Computed values

| compound | symmetry | system | experiment | method | result |
|---|---|---|---|---|---|
| rock-salt TlBr | - | [001] axis strained uniaxially by +2.4% | unstrained TlBr (cubic, Pm-3m): band gap 2.68 eV (298 K) | GW (G0W0@LDA) | theoretical energy band gap 3.21 eV |
| cubic BaSi2 | P4132 | - | - | PET-OMat-S (machine-learned potential) | lowest zone-centre optic mode frequency (negative when imaginary) 53.27 cm⁻¹ |
| Al<sub>2</sub>LuLaO<sub>6</sub> | R32 | [0001] axis strained uniaxially by -1% | - | HSE06@PBE | theoretical E<sub>g</sub>^dir 7.229 eV |
| CuRbTe | P4/nmm | - | - | DFT-PBEsol | lowest zone-centre optic mode frequency (negative when imaginary) -39.26 cm⁻¹ |
| MgSn2CoO4 | Pm | - | - | DFT-PBEsol | density of electronic states g(E) within roughly 0.4 eV on either side of the Fermi level 0.397 states/eV per atom; maximum local spin moment 2.046 μB |
| ZrO<sub>2</sub> | P4<sub>2</sub>/nmc | (001)-plane biaxial strain: +2% | - | DFT-PBE | strain energy 14.13 meV/atom; mean in-plane stress σ<sub>∥</sub> (positive = tensile) 9.858 GPa |
| Hg<sub>3</sub>AsBi | Cmme | same cell size and shape as Cd<sub>3</sub>AsBi | - | DFT-PBE | density of electronic states g(E) within roughly 0.2 eV on either side of the Fermi level 0.506 states/eV per atom |
| Cu<sub>3</sub>NiRu | I4mm | -2.4% biaxial strain parallel to (110), zero out-of-plane strain | - | DFT (LDA) | density of electronic states g(E) within roughly 0.2 eV on either side of the Fermi level 0.928 states/eV per atom |
| Pb<sub>4</sub>MgS<sub>3</sub>Se<sub>2</sub> | Cm | - | - | SevenNet-0 (machine-learned potential) | volume 26.5 Å³ per atom |
| PbCs<sub>2</sub>GeI<sub>6</sub> | Fm-3m | (001)-plane biaxial strain: +1% | - | vdW-DF-cx | hole effective mass (harmonic mean over directions) 0.073 mₑ |
| SnCoBaS<sub>4</sub> | I-4 | - | - | DFT-PBE | mass per unit volume 3.749 g cm⁻³; ⟨d<sub>NN</sub>⟩ 2.460 Å; lattice parameter a 7.995 Å; c lattice constant 6.142 Å; mean distance between the sulfur site and the 2 closest atoms 2.372 Å |
| ordered In<sub>0.25</sub>Al<sub>0.75</sub>N | P3m1 | - | - | DFT (LDA) | theoretical E<sub>g</sub>^dir 1.452 eV |
| MoTiN<sub>2</sub> | R-3m | at a pressure of 12 GPa | - | PET-OMAD-S (machine-learned potential) | volume 9.2 Å³ per atom |
| ordered In<sub>0.5</sub>Ga<sub>1.5</sub>O<sub>3</sub> | R-3 | R-3 ordered phase, 50% dissimilar pairs | - | SevenNet-l3i5 (machine-learned potential) | volume 10.8 Å³ per atom |
| roquesite (InCuS<sub>2</sub>) | - | - | volume 21.22 Å³/atom (diffraction) | PBEsol+D3(BJ) | volume 20.2 Å³ per atom |
| wurtzite GaN | - | (0001)-plane biaxial strain: -0.75% | unstrained GaN (P63mc): electron mass 0.22 m_e (300 K, experimental literature value) | DFT-PBE | CBM effective mass 0.16 mₑ |